With r2SCAN, we obtain for marcasite-type RuAs2 (No. 58) a unit cell dimension b of 6.204 Å and a c lattice constant of 3.000 Å. Experimentally, it has a = 5.41, b = 6.17 Å (on the paper's own axes).
With PBEsol, we obtain for double perovskite Ca3WO6 a unit cell dimension b of 5.791 Å and a β of 124.45 °. Measurements on Ca3WO6 (P21/c) find a = 5.546, b = 5.809 Å (powder X-ray diffraction, on the paper's own axes).
With PBE, we obtain for Pb2V2O5(SeO3)2 (No. 2) a unit cell dimension b of 7.299 Å, a c lattice constant of 10.091 Å, a β of 93.16 ° and a unit cell angle ∠(a, b) of 95.39 °.
With r2SCAN, we obtain for the indium bromide InBr3 (No. 12) a unit cell dimension b of 11.791 Å, a c lattice constant of 6.943 Å and a β of 108.40 °. In experiments on it, a = 6.646, b = 11.641, c = 6.633 Å (diffraction, on the paper's own axes).
Calculations on SrAl2O4 (P21) with r2SCAN yield a unit cell dimension b of 8.807 Å, a c lattice constant of 8.448 Å and a β of 93.51 °. In the lab, it shows a = 8.444, b = 8.822, c = 5.16 Å (298 K, powder diffraction, on the paper's own axes).
Calculations on wolframite InTaO4 (No. 13) with HSE06 yield a unit cell dimension b of 5.793 Å, a c lattice constant of 5.160 Å and a β of 91.38 °. When InTaO4 (P2/c) is measured, a = 4.826, b = 5.775, c = 5.155 Å (wolframite, powder XRD, on the paper's own axes).
Calculations on the rubidium lead chloride RbPb2Cl5 (No. 14) with PBE yield a unit cell dimension b of 8.345 Å, a c lattice constant of 12.809 Å and a β of 90.56 °.
With PBE, we obtain for CsDyZnTe3 (Cmcm) a unit cell dimension b of 17.344 Å. Experimentally, it has a = 4.384, b = 16.709, c = 11.619 Å (153 K, diffraction, on the paper's own axes).
Calculations on CaAlSiN3 (Cc) with PBEsol yield a unit cell dimension b of 5.652 Å, a c lattice constant of 5.033 Å and a β of 90.14 °.
With PBEsol, we obtain for Ca2Fe2O5 (Pnma) a unit cell dimension b of 14.608 Å and a c lattice constant of 5.504 Å. In experiments on it, b = 14.767 Å (powder, 295 K, X-ray Rietveld refinement, on the paper's own axes).
Calculations on SrHI3O9 (No. 14) with PBEsol yield a unit cell dimension b of 15.984 Å, a c lattice constant of 7.308 Å and a β of 93.10 °.
Calculations on Li(H2SeO3)(HSeO3) (No. 7) with PBEsol yield a unit cell dimension b of 7.897 Å, a c lattice constant of 6.989 Å and a β of 122.41 °.